MgTe (R-3m) | HSE06+D3(BJ) | volume: 31 Å3/atom; vs observed: MgTe (P63mc): volume 32.42 Å³/atom (diffraction)
Al4NAs3 (Amm2), +1% biaxial strain in the (010) plane | hybrid DFT (HSE06) | volume: 19 Å3/atom
GaAlB2N4 (R3m) | DFT (PBEsol) | volume: 8 Å3/atom
ZrAlB4 (Pmma), 2/2 superlattice | DFT (PBEsol) | volume: 9 Å3/atom
TiAg2 (Cmmm) | PET-OMat-S (machine-learned potential) | volume: 18 Å3/atom
Mg2Cd3S5 (I-4m2) | DFT (PBEsol) | volume: 24 Å3/atom
Li2ZnGeTe4 (I-42m) | DFT (r2SCAN) | volume: 30 Å3/atom
NaCsTa2S4 (P-3m1) | DFT (r2SCAN) | volume: 20 Å3/atom
TiAgZnIn (Cmm2) | hybrid DFT (HSE06) | volume: 18 Å3/atom
Mg3ZnY2Si4 (Fmmm) | r2SCAN-L | volume: 19 Å3/atom
Ca2PF (Pmmn) | DFT (r2SCAN) | volume: 21 Å3/atom
MgZn6O7 (Imm2) | DFT (LDA) | volume: 12 Å3/atom
Zr6InSi (Pm-3) | hybrid DFT (HSE06) | volume: 21 Å3/atom
AuZnIn2 (P63/mmc) | r2SCAN+SOC | volume: 22 Å3/atom
L12 Ni3Ge | MS-PBEl | volume: 11 Å3/atom
Zn2Hg2SSeTe2 (Cmm2) | DFT (r2SCAN) | volume: 28 Å3/atom